How well do first-principles methods describe C4H8Cl4O2Re (C2/c)?

Volume: calculated: r2SCAN+rVV10 12.62 Å³/atom | measured: 13.38 Å³/atom (193 K, diffraction)